Relaxed structures from a DFT study of Li on Ge's site in GeO2 (P3121)

They can include metastable forms and reference structures, such as a clean host or a free molecule. Learned potentials proposed many of the starting structures, and made any amorphous part.

A periodic cell (Ge53LiO108, charge +3), relaxed in r2SCAN with forces of up to 0.28 eV/Å left:
162
Lattice="7.4813 -4.3193 -11.3487 0 8.6387 -11.3487 7.4813 4.3193 11.3487" pbc="T T T"
O 7.939 2.471 -17.511
Ge 6.24 2.422 -16.987
O 5.716 4.009 -16.507
O 8.626 5.638 -15.622
O 3.658 5.731 -15.633
O 6.245 1.371 -15.533
Ge 9.697 4.325 -15.175
Ge 7.224 0.004 -15.137
Ge 4.671 4.395 -15.113
O 8.719 2.9 -14.706
O 11.164 7.234 -14.646
O 6.131 7.359 -14.639
O 10.698 4.622 -13.755
O 8.337 0.294 -13.66
O 5.689 4.737 -13.719
Ge 8.901 2.054 -13.19
Ge 11.359 6.182 -13.235
Ge 6.322 6.306 -13.229
O 5.545 1.71 -12.774
O 7.998 6.024 -12.768
O 3.035 6.08 -12.75
Ge 8.81 -1.035 -12.277
O 7.983 2.682 -11.855
O 10.533 6.887 -11.85
O 5.511 6.998 -11.817
Ge 6.301 2.429 -11.351
Ge 8.854 6.683 -11.373
Ge 13.827 6.648 -11.3
Ge 3.828 6.76 -11.325
O 8.358 -0.181 -10.852
O 10.707 3.904 -10.863
O 5.71 4.007 -10.875
O 13.197 8.23 -10.851
O 8.275 8.274 -10.886
O 3.211 8.366 -10.854
O 6.139 1.322 -9.979
O 8.646 5.627 -9.971
O 11.157 1.253 -9.916
O 3.627 5.706 -9.924
O 13.74 5.666 -9.82
Ge 7.221 0.023 -9.498
Ge 9.679 4.296 -9.472
Ge 4.679 4.366 -9.485
Ge 7.265 8.608 -9.489
Ge 12.166 8.612 -9.467
O 1.401 9.334 -9.376
O 2.231 8.474 -9.201
O 6.295 -1.419 -9.103
O 8.658 2.942 -9.003
O 3.695 2.974 -9.044
O 6.18 7.308 -9.022
O 11.145 7.266 -8.984
O 3.506 8.847 -8.213
O 8.219 0.339 -8.083
O 10.683 4.649 -8.064
O 5.673 4.703 -8.065
O 8.206 9.004 -8.06
O 13.166 8.999 -8.058
Ge 6.302 -2.374 -7.606
Ge 3.9 1.937 -7.639
Ge 8.863 1.907 -7.587
Ge 11.286 6.222 -7.567
Ge 6.349 6.258 -7.607
O 7.956 -2.661 -7.063
O 5.539 1.704 -7.061
O 10.531 1.657 -7.076
O 8.005 6.019 -7.083
O 12.936 5.944 -6.986
O 5.488 10.261 -7.04
O 2.97 5.724 -6.804
Ge 1.283 5.337 -6.66
O 2.993 2.701 -6.302
O 5.486 7.016 -6.259
O 10.424 -1.693 -6.229
O 5.482 -1.598 -6.25
O 8.062 2.609 -6.182
O 13.008 2.598 -6.156
O 10.49 6.959 -6.179
Ge 3.827 -1.873 -5.708
Ge 8.756 -1.933 -5.677
Ge 1.407 2.256 -5.741
Ge 6.388 2.427 -5.69
Ge 11.321 2.375 -5.669
Ge 8.82 6.722 -5.68
Ge 3.893 6.704 -5.629
O 0.842 4.017 -5.264
O 3.15 8.263 -5.279
O 8.172 -0.354 -5.199
O 3.147 -0.317 -5.207
O 5.809 4.037 -5.246
O 10.736 3.962 -5.197
O 8.19 8.29 -5.192
O 11.157 1.322 -4.252
O 6.182 1.411 -4.251
O 8.652 5.662 -4.277
O 1.245 1.442 -4.205
O 6.155 9.956 -4.233
O 3.804 5.752 -4.142
Ge 12.162 -0.052 -3.806
Ge 7.185 0.04 -3.783
Ge 9.713 4.344 -3.806
Ge 4.853 4.375 -3.809
Ge 7.22 8.631 -3.759
Ge 2.214 0.006 -3.746
O 3.793 3.001 -3.473
O 13.717 2.965 -3.384
O 8.691 2.99 -3.335
O 6.201 7.279 -3.277
O 11.167 7.325 -3.327
O 8.608 11.696 -3.229
O 13.221 0.319 -2.425
O 3.256 0.421 -2.383
O 8.223 0.372 -2.394
O 10.74 4.698 -2.411
O 8.242 9.015 -2.373
O 5.799 4.645 -2.347
Ge 8.918 1.923 -1.954
Ge 3.947 1.997 -2.039
Ge 13.756 1.901 -1.943
Ge 6.41 6.235 -1.867
Ge 11.344 6.272 -1.915
Ge 8.828 10.588 -1.855
O 0.502 1.845 -1.455
O 10.576 1.677 -1.432
O 8.079 6.011 -1.382
O 5.501 1.662 -1.309
O 3.014 5.921 -1.302
O 5.532 10.235 -1.342
O 3.019 2.882 -0.785
O 12.997 2.678 -0.567
O 8.122 2.65 -0.539
O 5.551 6.909 -0.475
O 10.554 6.971 -0.499
O 8.02 11.226 -0.422
Ge 6.474 2.434 -0.042
Ge 11.34 2.395 -0.009
Ge 8.893 6.711 0.019
Ge 3.901 6.662 0.06
O 5.769 3.952 0.489
O 10.72 3.961 0.485
O 8.215 8.261 0.518
Li 4.289 1.07 1.207
O 6.206 1.3 1.317
O 11.168 1.337 1.39
O 8.685 5.662 1.424
Ge 4.729 4.247 1.884
Ge 9.708 4.31 1.889
Ge 7.196 8.552 1.92
O 3.794 2.767 2.259
O 8.641 2.991 2.364
O 6.128 7.225 2.379
O 5.67 4.588 3.331
O 10.723 4.679 3.294
O 8.275 8.728 3.324
Ge 3.828 1.882 3.818
Ge 8.827 1.938 3.772
Ge 6.288 6.172 3.791
O 10.5 1.715 4.257
O 7.958 5.891 4.308
O 7.992 2.62 5.172
Ge 6.34 2.342 5.694
O 5.676 3.913 6.132

A periodic cell (Ge23LiO48, atomic moments summing to 0.8 μB), relaxed in r2SCAN with forces of up to 0.73 eV/Å left:
72
Lattice="-4.9875 -8.6387 0 -9.9751 0 0 0 0 -11.3487" pbc="T T T"
Ge -8.577 -6.274 -11.318
O -4.295 -4.244 -11.147
Ge -6.234 -2.178 -11.036
O -9.164 -4.671 -10.89
O -1.873 -0.361 -10.863
O -7.214 -0.813 -10.055
O -8.847 -7.325 -9.912
O -4.131 -6.39 -9.899
O -11.162 -2.912 -9.932
O -6.266 -3.318 -9.743
Ge -5.054 -4.698 -9.516
Ge -10.141 -4.267 -9.475
Ge -2.836 -0.04 -9.42
O -8.352 -1.262 -9.343
Li -13.52 -7.842 -8.854
O -11.15 -5.593 -8.942
O -3.86 -1.39 -8.944
O -6.428 -5.635 -8.808
O -6.72 -8.37 -8.065
O -11.795 -8.214 -8.067
O -4.08 -4.134 -8.114
O -9.071 -3.839 -8.141
Ge -8.328 -2.303 -7.761
Ge -10.989 -6.71 -7.588
Ge -3.576 -2.535 -7.612
Ge -6.154 -6.782 -7.525
O -1.866 -2.673 -7.183
O -9.323 -6.954 -7.065
O -4.425 -7.026 -7.141
O -6.751 -2.574 -7.086
O -9.358 -1.502 -6.537
O -11.888 -6.054 -6.199
O -4.286 -1.841 -6.133
O -6.843 -6.186 -6.021
Ge -10.967 -1.899 -5.866
Ge -13.564 -6.315 -5.735
Ge -8.541 -6.347 -5.595
Ge -5.969 -1.932 -5.637
O -4.25 -4.773 -5.197
O -9.12 -4.744 -5.174
O -1.718 -0.422 -5.216
O -6.572 -0.35 -5.157
O -11.09 -2.926 -4.424
O -13.74 -7.394 -4.348
O -6.279 -3.025 -4.287
O -8.776 -7.435 -4.234
Ge -5.275 -4.389 -3.809
Ge -10.186 -4.307 -3.841
Ge -2.716 -0.131 -3.776
Ge -7.648 -0.005 -3.786
O -11.244 -5.636 -3.356
O -8.623 -1.405 -3.364
O -6.362 -5.674 -3.289
O -3.848 -1.352 -3.206
O -6.658 -8.349 -2.403
O -4.326 -3.953 -2.386
O -9.29 -3.934 -2.366
O -11.738 -8.217 -2.331
Ge -6.103 -6.753 -1.909
Ge -11.066 -6.642 -1.91
Ge -8.647 -2.369 -1.884
Ge -3.858 -2.372 -1.746
O -4.395 -6.828 -1.475
O -9.411 -6.924 -1.386
O -2.175 -2.657 -1.297
O -7.069 -2.65 -1.171
O -9.59 -1.553 -0.648
O -6.893 -6.11 -0.459
O -11.898 -5.932 -0.52
O -4.753 -1.527 -0.436
Ge -3.652 -5.87 -0.178
Ge -1.218 -1.905 -0.034

A periodic cell (Ge53LiO108, atomic moments summing to 0.8 μB), relaxed in r2SCAN with forces of up to 0.14 eV/Å left:
162
Lattice="7.4813 -4.3193 -11.3487 0 8.6387 -11.3487 7.4813 4.3193 11.3487" pbc="T T T"
Li 8.741 5.097 -20.16
O 8.096 2.841 -17.897
Ge 6.505 2.479 -17.171
O 5.852 3.988 -16.516
O 6.358 1.404 -15.778
O 8.624 5.588 -15.687
Ge 7.277 0.013 -15.231
Ge 9.701 4.291 -15.194
Ge 4.764 4.253 -15.137
O 8.731 2.897 -14.768
O 11.138 7.33 -14.647
O 5.993 7.369 -14.466
O 8.323 0.337 -13.851
O 10.62 4.694 -13.745
O 5.573 4.718 -13.635
Ge 8.866 1.912 -13.289
Ge 11.248 6.26 -13.25
Ge 6.098 6.296 -13.06
O 5.587 1.586 -12.702
O 2.891 6.024 -12.564
O 7.788 6.051 -12.634
O 8.02 2.75 -11.995
O 10.396 6.95 -11.872
O 5.239 6.986 -11.644
Ge 8.791 -1.617 -11.479
Ge 11.346 2.399 -11.37
Ge 13.738 6.735 -11.379
Ge 6.469 2.249 -11.3
Ge 8.75 6.696 -11.312
O 8.207 0.038 -11.205
Ge 3.623 6.551 -11.057
O 10.728 3.967 -10.863
O 13.093 8.292 -10.895
O 5.768 3.823 -10.832
O 8.155 8.27 -10.803
O 11.179 1.339 -9.965
O 2.764 7.868 -10.032
O 8.235 -2.052 -9.856
O 6.356 1.246 -9.874
O 8.657 5.632 -9.906
O 13.697 5.707 -9.945
O 3.589 5.327 -9.815
Ge 7.388 -0.249 -9.576
Ge 12.139 8.678 -9.461
Ge 4.797 4.109 -9.403
Ge 9.723 4.308 -9.444
O 1.559 7.348 -9.357
Ge 7.155 8.627 -9.396
O 8.695 2.965 -8.98
O 11.114 7.344 -8.952
O 3.78 2.766 -8.921
O 6.14 7.269 -8.91
O 5.974 -1.102 -8.828
O 8.388 0.23 -8.157
O 0.861 4.798 -8.18
O 10.77 4.688 -8.07
O 13.242 9.05 -8.13
O 5.8 4.59 -8.026
O 8.173 9.005 -8.006
O 3.031 9.118 -7.925
Ge 1.606 6.336 -7.784
Ge 6.239 -2.292 -7.577
Ge 8.87 1.828 -7.635
Ge 11.367 6.265 -7.571
Ge 3.927 1.738 -7.5
Ge 6.408 6.17 -7.549
O 7.943 -2.615 -7.127
O 10.557 1.679 -7.115
O 3.187 6.043 -7.111
O 8.095 5.985 -7.078
O 13.064 6.086 -7.148
O 5.585 1.51 -6.991
O 8.064 2.498 -6.2
O 13.029 2.626 -6.17
O 5.502 -1.786 -6.061
O 10.451 -1.658 -6.143
O 3.107 2.504 -6.13
O 5.641 6.879 -6.118
O 10.565 6.933 -6.147
Ge 8.764 -1.943 -5.702
Ge 1.417 2.323 -5.689
Ge 11.342 2.387 -5.707
Ge 3.956 6.694 -5.655
Ge 8.894 6.678 -5.66
Ge 3.814 -1.999 -5.617
Ge 6.408 2.3 -5.648
O 0.796 3.912 -5.273
O 5.765 3.882 -5.195
O 10.703 3.946 -5.199
O 8.255 8.245 -5.167
O 3.307 8.271 -5.208
O 3.255 -0.411 -5.108
O 8.057 -0.438 -5.15
O 1.166 1.285 -4.28
O 11.15 1.34 -4.294
O 3.715 5.595 -4.301
O 8.688 5.63 -4.254
O 11.117 9.844 -4.262
O 6.181 9.938 -4.27
O 6.184 1.344 -4.179
Ge 12.189 0.02 -3.782
Ge 4.752 4.259 -3.799
Ge 9.725 4.291 -3.767
Ge 7.209 8.591 -3.79
Ge 7.132 -0.053 -3.689
Ge 2.207 -0.028 -3.74
O 3.674 2.963 -3.28
O 8.664 2.968 -3.284
O 13.649 3.071 -3.337
O 11.28 7.175 -3.33
O 6.161 7.265 -3.303
O 8.676 11.557 -3.32
O 8.24 0.311 -2.363
O 13.224 0.418 -2.411
O 5.739 4.641 -2.384
O 10.74 4.629 -2.363
O 8.174 8.968 -2.358
O 3.158 0.353 -2.3
Ge 3.846 1.919 -1.87
Ge 8.847 1.896 -1.891
Ge 13.839 2.001 -1.936
Ge 6.362 6.213 -1.893
Ge 11.415 6.185 -1.868
Ge 8.758 10.553 -1.876
O 5.509 1.635 -1.364
O 10.524 1.681 -1.4
O 0.553 1.776 -1.446
O 3.062 6.029 -1.432
O 8.035 5.974 -1.405
O 5.423 10.297 -1.383
O 7.895 11.353 -0.573
O 8.017 2.571 -0.483
O 13.013 2.652 -0.51
O 5.547 6.926 -0.498
O 10.541 6.933 -0.523
O 3.045 2.568 -0.436
Ge 6.348 2.349 0.019
Ge 11.34 2.417 -0.016
Ge 8.874 6.686 -0.023
O 8.226 8.266 0.43
O 5.744 3.937 0.475
O 10.678 3.973 0.471
O 6.111 1.311 1.436
O 11.121 1.388 1.409
O 8.679 5.663 1.408
Ge 7.256 8.676 1.846
Ge 4.749 4.34 1.876
Ge 9.685 4.3 1.895
O 3.717 3.01 2.391
O 8.629 2.964 2.362
O 6.217 7.378 2.405
O 5.769 4.716 3.263
O 10.651 4.55 3.356
Ge 8.843 1.935 3.782
Ge 3.871 2.02 3.827
Ge 6.389 6.279 3.777
O 8.063 6.004 4.243
O 5.529 1.707 4.307
O 10.508 1.666 4.29
O 8.042 2.641 5.192
Ge 6.381 2.385 5.703
O 5.711 3.941 6.167

A periodic cell (Ge53LiO108, charge +2, atomic moments summing to 0.8 μB), relaxed in r2SCAN with forces of up to 0.23 eV/Å left:
162
Lattice="7.4813 -4.3193 -11.3487 0 8.6387 -11.3487 7.4813 4.3193 11.3487" pbc="T T T"
O 7.895 2.459 -17.479
Ge 6.185 2.398 -16.999
O 5.679 3.996 -16.516
O 3.629 5.717 -15.628
O 8.623 5.709 -15.601
Ge 9.664 4.367 -15.151
Ge 7.209 0.054 -15.124
Ge 4.662 4.393 -15.113
O 8.659 3.001 -14.662
O 11.184 7.325 -14.63
O 6.129 7.392 -14.614
O 8.312 0.387 -13.809
O 10.699 4.691 -13.763
O 5.688 4.749 -13.728
Ge 8.9 1.968 -13.25
Ge 11.344 6.245 -13.244
Ge 6.333 6.311 -13.236
O 5.555 1.708 -12.788
O 3.021 5.993 -12.812
O 8 6.035 -12.757
O 8.049 2.581 -11.837
O 10.521 6.936 -11.843
O 5.485 6.973 -11.822
Ge 6.368 2.356 -11.358
Ge 3.814 6.644 -11.39
Ge 8.85 6.699 -11.36
O 3.276 8.331 -10.963
O 5.749 3.926 -10.859
O 10.692 3.931 -10.865
O 8.225 8.272 -10.871
O 13.266 8.231 -10.839
O 8.387 -0.493 -10.731
O 1.848 8.451 -10.515
O 6.198 1.231 -10.008
O 11.16 1.29 -9.95
O 3.621 5.625 -9.975
O 8.63 5.635 -9.968
O 13.716 5.655 -9.857
Ge 4.684 4.298 -9.502
Ge 9.652 4.288 -9.482
Ge 7.2 8.617 -9.486
Ge 12.215 8.606 -9.465
Ge 7.248 -0.055 -9.442
O 6.244 -1.437 -9.021
O 3.681 2.929 -9.037
O 8.626 2.945 -8.99
O 6.11 7.328 -8.997
O 11.139 7.289 -9.011
O 5.632 4.695 -8.069
O 10.644 4.659 -8.069
O 8.158 9.017 -8.066
O 3.337 9.064 -8.12
O 8.196 0.353 -8.012
O 13.197 8.954 -8.034
Ge 6.337 -2.427 -7.559
Ge 3.872 1.911 -7.613
Ge 8.829 1.933 -7.554
Ge 11.262 6.233 -7.601
Ge 6.286 6.255 -7.599
O 8.015 -2.61 -7.056
O 5.527 1.707 -7.065
O 10.505 1.699 -7.06
O 7.95 5.99 -7.101
O 12.914 5.973 -7.05
O 2.934 5.75 -6.801
Ge 1.248 5.343 -6.669
O 3.003 2.677 -6.26
O 5.5 -1.676 -6.197
O 13 2.642 -6.157
O 8.017 2.661 -6.165
O 5.434 7.012 -6.247
O 10.45 6.959 -6.211
O 10.452 -1.56 -6.117
Ge 3.824 -1.903 -5.714
Ge 8.771 -1.862 -5.652
Ge 1.391 2.292 -5.715
Ge 6.343 2.443 -5.677
Ge 11.319 2.411 -5.663
Ge 8.785 6.699 -5.714
Ge 3.837 6.713 -5.605
O 0.796 4.031 -5.32
O 8.116 8.262 -5.263
O 3.168 -0.335 -5.233
O 8.138 -0.296 -5.184
O 5.71 4.024 -5.209
O 10.698 3.986 -5.196
O 3.141 8.287 -5.239
O 13.555 5.596 -4.276
O 8.629 5.668 -4.287
O 1.235 1.412 -4.215
O 6.141 1.42 -4.249
O 11.177 1.37 -4.241
O 6.177 9.998 -4.221
O 3.728 5.74 -4.136
Ge 2.234 0.002 -3.775
Ge 12.211 0.029 -3.762
Ge 7.177 0.081 -3.754
Ge 4.765 4.37 -3.759
Ge 9.69 4.354 -3.791
Ge 7.176 8.605 -3.811
O 13.84 2.913 -3.352
O 3.705 3.027 -3.34
O 8.678 3.005 -3.29
O 6.142 7.284 -3.291
O 11.151 7.334 -3.309
O 8.622 11.679 -3.274
O 8.262 8.943 -2.464
O 3.295 0.372 -2.42
O 8.24 0.393 -2.379
O 13.258 0.364 -2.375
O 10.722 4.711 -2.402
O 5.775 4.664 -2.344
Ge 3.965 1.94 -1.983
Ge 8.923 1.943 -1.904
Ge 13.926 1.907 -1.884
Ge 6.382 6.252 -1.873
Ge 11.354 6.274 -1.908
Ge 8.818 10.521 -1.948
O 5.628 1.701 -1.459
O 10.595 1.699 -1.421
O 3.069 5.994 -1.389
O 8.059 6.011 -1.411
O 5.512 10.257 -1.363
O 0.618 1.609 -1.327
O 3.185 2.577 -0.517
O 8.121 2.619 -0.47
O 13.083 2.673 -0.54
O 5.555 6.939 -0.467
O 10.548 6.964 -0.495
O 8.021 11.095 -0.495
Ge 6.436 2.412 -0.057
Ge 1.523 2.32 -0.002
Ge 11.417 2.393 -0.018
Ge 3.88 6.696 0.014
Ge 8.881 6.689 -0.003
Ge 6.351 10.954 0.019
O 5.779 3.946 0.494
O 10.766 3.947 0.489
O 8.203 8.236 0.49
O 6.104 1.267 1.29
O 1.754 1.083 1.381
O 11.227 1.331 1.379
O 8.687 5.627 1.393
Li 4.15 1.01 1.473
Ge 4.739 4.297 1.878
Ge 9.721 4.288 1.871
Ge 7.198 8.564 1.895
O 3.774 2.885 2.354
O 8.655 2.971 2.353
O 6.122 7.259 2.383
O 5.685 4.638 3.325
O 10.703 4.656 3.301
O 8.308 8.79 3.255
Ge 8.827 1.93 3.769
Ge 6.295 6.214 3.798
Ge 3.838 2.008 3.919
O 10.5 1.679 4.25
O 7.967 5.944 4.299
O 5.512 1.716 4.352
O 8.036 2.641 5.182
Ge 6.381 2.413 5.73
O 5.741 3.986 6.182

A periodic cell (Ge23LiO48, charge +2, atomic moments summing to 0.9 μB), relaxed in r2SCAN with forces of up to 0.32 eV/Å left:
72
Lattice="-4.9875 -8.6387 0 -9.9751 0 0 0 0 -11.3487" pbc="T T T"
O -4.536 -4.378 -11.231
O -1.632 -0.353 -10.959
O -9.135 -4.679 -10.902
O -8.773 -7.374 -9.982
O -11.139 -2.892 -10.003
O -4.217 -6.332 -9.815
O -6.092 -3.092 -9.832
Ge -10.167 -4.275 -9.554
Ge -2.69 -0.052 -9.568
Ge -5.131 -4.65 -9.412
O -11.21 -5.623 -9.071
O -3.696 -1.39 -9.053
Li -14.338 -7.952 -8.756
O -8.201 -1.201 -8.847
O -6.555 -5.458 -8.725
O -7.003 -0.573 -8.735
O -6.547 -8.258 -8.255
O -4.001 -4.109 -8.157
O -9.181 -3.937 -8.119
O -12.249 -8.041 -8.042
Ge -3.528 -2.489 -7.678
Ge -11.084 -6.555 -7.615
Ge -6.326 -6.67 -7.483
Ge -8.46 -2.551 -7.392
O -9.486 -6.995 -7.086
O -4.614 -6.95 -7.075
O -1.848 -2.646 -7.149
O -6.815 -2.757 -6.928
O -4.336 -1.745 -6.284
O -9.403 -1.579 -6.292
O -12.015 -6.048 -6.244
O -7.071 -6.103 -6.016
Ge -1.113 -1.864 -5.757
Ge -3.703 -6.315 -5.7
Ge -8.764 -6.275 -5.609
Ge -5.932 -1.955 -5.597
O -9.385 -4.671 -5.255
O -1.759 -0.279 -5.336
O -4.299 -4.74 -5.228
O -6.622 -0.374 -5.222
O -13.77 -7.421 -4.338
O -11.219 -2.831 -4.289
O -8.913 -7.351 -4.235
O -6.163 -2.948 -4.172
Ge -7.731 -8.617 -3.892
Ge -5.193 -4.354 -3.756
Ge -10.277 -4.227 -3.777
Ge -7.645 -0.024 -3.804
O -3.708 -1.385 -3.471
O -6.28 -5.64 -3.265
O -11.342 -5.549 -3.302
O -8.556 -1.445 -3.314
O -6.736 -8.31 -2.467
O -11.729 -8.2 -2.367
O -9.199 -3.981 -2.411
O -4.067 -3.98 -2.446
Ge -3.433 -2.371 -2.048
Ge -6.118 -6.763 -1.917
Ge -11.133 -6.612 -1.906
Ge -8.427 -2.483 -1.893
O -1.78 -2.634 -1.506
O -4.434 -6.971 -1.423
O -9.472 -6.896 -1.408
O -6.807 -2.979 -1.404
O -4.376 -1.724 -0.678
O -6.9 -6.111 -0.475
O -11.982 -5.953 -0.477
O -9.238 -1.719 -0.512
Ge -3.727 -6.005 -0.139
Ge -5.602 -2.874 -0.149
Ge -10.946 -1.906 -0.121
Ge -8.589 -6.287 -0.02

A periodic cell (Ge23LiO48, charge -1), relaxed in r2SCAN with forces of up to 0.41 eV/Å left:
72
Lattice="-4.9875 -8.6387 0 -9.9751 0 0 0 0 -11.3487" pbc="T T T"
Ge -8.572 -6.256 -11.303
O -4.261 -4.263 -11.153
Ge -6.322 -2.183 -11.094
O -9.168 -4.668 -10.851
O -1.847 -0.378 -10.857
O -7.253 -0.84 -10.233
O -8.817 -7.326 -9.916
O -4.145 -6.401 -9.879
O -11.174 -2.949 -9.933
O -6.276 -3.332 -9.8
Ge -5.063 -4.681 -9.529
O -8.402 -1.304 -9.459
Ge -10.132 -4.278 -9.407
Ge -2.807 -0.032 -9.415
O -3.831 -1.384 -8.955
O -11.122 -5.605 -8.876
Li -13.421 -7.853 -8.826
O -6.427 -5.619 -8.795
O -6.699 -8.35 -8.059
O -4.093 -4.111 -8.127
O -9.061 -3.753 -8.116
O -11.897 -8.223 -7.882
Ge -8.298 -2.188 -7.827
Ge -3.568 -2.523 -7.62
Ge -11.062 -6.79 -7.531
Ge -6.133 -6.76 -7.51
O -1.856 -2.656 -7.197
O -9.345 -6.963 -7.058
O -4.418 -6.99 -7.117
O -6.754 -2.544 -7.099
O -9.343 -1.447 -6.554
O -11.854 -5.919 -6.149
O -4.275 -1.835 -6.138
O -6.852 -6.187 -6.011
Ge -10.937 -1.889 -5.89
Ge -13.513 -6.297 -5.73
Ge -5.968 -1.899 -5.662
Ge -8.554 -6.366 -5.609
O -9.11 -4.763 -5.152
O -4.267 -4.777 -5.198
O -1.701 -0.427 -5.211
O -6.491 -0.331 -5.067
O -11.09 -2.933 -4.456
O -13.712 -7.387 -4.343
O -6.285 -3.014 -4.321
O -8.765 -7.443 -4.228
Ge -10.227 -4.339 -3.868
Ge -5.292 -4.375 -3.825
Ge -2.704 -0.137 -3.776
Ge -7.64 -0.007 -3.767
O -8.633 -1.407 -3.379
O -11.276 -5.662 -3.343
O -6.371 -5.66 -3.278
O -3.826 -1.36 -3.199
O -6.648 -8.339 -2.406
O -9.358 -3.952 -2.38
O -4.327 -3.955 -2.408
O -11.752 -8.231 -2.289
Ge -11.064 -6.656 -1.89
Ge -6.097 -6.742 -1.906
Ge -8.664 -2.406 -1.919
Ge -3.869 -2.386 -1.738
O -4.391 -6.832 -1.464
O -9.399 -6.907 -1.381
O -2.187 -2.66 -1.286
O -7.088 -2.764 -1.242
O -9.602 -1.577 -0.689
O -6.888 -6.103 -0.456
O -11.885 -5.956 -0.493
O -4.812 -1.55 -0.473
Ge -3.638 -5.9 -0.149
Ge -1.207 -1.934 -0.02

A periodic cell (Ge53LiO108, charge -1), relaxed in r2SCAN:
162
Lattice="7.4813 -4.3193 -11.3487 0 8.6387 -11.3487 7.4813 4.3193 11.3487" pbc="T T T"
Li 8.878 5.149 -20.162
O 8.116 2.929 -17.909
Ge 6.536 2.512 -17.208
O 5.834 3.999 -16.551
O 6.382 1.432 -15.811
O 8.645 5.595 -15.72
Ge 7.282 0.036 -15.25
Ge 4.76 4.254 -15.164
Ge 9.712 4.315 -15.171
O 8.74 2.912 -14.765
O 11.129 7.345 -14.642
O 6.011 7.362 -14.496
O 8.313 0.357 -13.858
O 5.596 4.706 -13.674
O 10.555 4.734 -13.679
Ge 8.868 1.928 -13.287
Ge 11.236 6.287 -13.236
Ge 6.109 6.287 -13.094
O 5.58 1.604 -12.72
O 2.883 5.933 -12.629
O 7.794 6.049 -12.646
O 8.014 2.765 -11.997
O 10.392 6.995 -11.862
O 5.218 6.972 -11.706
Ge 8.78 -1.598 -11.494
Ge 13.754 6.757 -11.399
Ge 6.46 2.264 -11.314
Ge 11.342 2.368 -11.343
Ge 8.744 6.707 -11.321
O 8.202 0.062 -11.22
Ge 3.593 6.535 -11.132
O 13.105 8.315 -10.91
O 5.762 3.837 -10.849
O 10.736 3.947 -10.847
O 8.126 8.275 -10.824
O 2.703 7.867 -10.236
O 13.71 5.738 -9.963
O 8.209 -2.038 -9.881
O 6.338 1.251 -9.896
O 11.17 1.312 -9.941
O 8.659 5.64 -9.92
O 3.596 5.35 -9.845
Ge 7.379 -0.24 -9.589
O 1.541 7.334 -9.492
Ge 12.151 8.693 -9.472
Ge 4.789 4.128 -9.421
Ge 9.724 4.319 -9.446
Ge 7.133 8.627 -9.41
O 8.678 2.992 -8.976
O 11.123 7.359 -8.966
O 3.77 2.785 -8.935
O 6.144 7.249 -8.936
O 5.964 -1.087 -8.836
O 8.379 0.253 -8.178
O 0.893 4.947 -8.169
O 10.763 4.713 -8.07
O 13.225 9.076 -8.125
O 5.79 4.593 -8.039
O 8.17 9 -8.033
Ge 1.67 6.513 -7.831
O 2.916 9.028 -7.835
Ge 6.252 -2.269 -7.579
Ge 8.874 1.839 -7.647
Ge 6.403 6.172 -7.559
Ge 11.374 6.288 -7.579
Ge 3.927 1.752 -7.519
O 13.071 6.105 -7.162
O 7.943 -2.562 -7.139
O 10.563 1.717 -7.137
O 8.092 5.976 -7.093
O 3.201 6.092 -7.105
O 5.586 1.521 -7.01
O 10.496 -1.574 -6.16
O 8.072 2.5 -6.206
O 13.039 2.641 -6.184
O 10.555 6.955 -6.163
O 5.483 -1.766 -6.075
O 3.117 2.506 -6.138
O 5.665 6.876 -6.115
Ge 8.834 -1.929 -5.736
Ge 1.425 2.334 -5.698
Ge 6.416 2.295 -5.659
Ge 11.354 2.4 -5.722
Ge 3.973 6.737 -5.652
Ge 8.883 6.684 -5.679
Ge 3.802 -1.996 -5.636
O 0.811 3.921 -5.277
O 8.083 -0.437 -5.166
O 5.785 3.879 -5.202
O 10.717 3.959 -5.202
O 8.228 8.244 -5.188
O 3.244 -0.404 -5.133
O 3.434 8.298 -5.067
O 1.165 1.295 -4.29
O 11.156 1.357 -4.307
O 3.717 5.585 -4.335
O 8.692 5.639 -4.267
O 11.109 9.846 -4.28
O 6.165 9.958 -4.279
O 6.19 1.333 -4.196
Ge 2.203 -0.024 -3.76
Ge 12.183 0.02 -3.807
Ge 4.754 4.263 -3.821
Ge 9.726 4.298 -3.779
Ge 7.167 8.591 -3.82
Ge 7.151 -0.063 -3.719
O 13.642 3.101 -3.358
O 8.691 11.542 -3.362
O 3.682 2.958 -3.305
O 8.664 2.977 -3.299
O 11.271 7.182 -3.344
O 6.133 7.259 -3.312
O 8.237 0.32 -2.375
O 13.211 0.439 -2.43
O 5.738 4.641 -2.398
O 10.731 4.642 -2.368
O 8.135 8.954 -2.386
O 3.156 0.353 -2.319
Ge 13.828 2.022 -1.964
Ge 3.838 1.923 -1.885
Ge 8.832 1.907 -1.9
Ge 6.346 6.217 -1.896
Ge 11.405 6.199 -1.878
Ge 8.753 10.529 -1.922
O 0.543 1.809 -1.471
O 5.499 1.646 -1.375
O 10.51 1.695 -1.409
O 3.056 6.019 -1.418
O 8.023 6.001 -1.404
O 5.41 10.311 -1.381
O 7.89 11.371 -0.648
O 3.029 2.596 -0.469
O 7.995 2.591 -0.502
O 13.002 2.672 -0.536
O 5.536 6.915 -0.493
O 10.531 6.939 -0.531
Ge 6.327 2.363 0.016
Ge 11.335 2.428 -0.028
Ge 8.861 6.711 -0.02
O 5.706 3.933 0.496
O 10.674 3.983 0.465
O 8.249 8.297 0.451
O 6.104 1.313 1.421
O 11.123 1.395 1.392
O 8.672 5.672 1.401
Ge 4.707 4.281 1.925
Ge 9.676 4.308 1.886
Ge 7.307 8.753 1.88
O 8.623 2.968 2.345
O 3.704 2.954 2.432
O 6.263 7.446 2.42
O 5.787 4.738 3.248
O 10.647 4.563 3.342
Ge 3.771 1.824 3.824
Ge 8.812 1.937 3.77
Ge 6.397 6.301 3.755
O 8.071 6.024 4.232
O 5.494 1.672 4.276
O 10.478 1.673 4.279
O 7.996 2.638 5.167
Ge 6.319 2.372 5.653
O 5.726 3.949 6.163
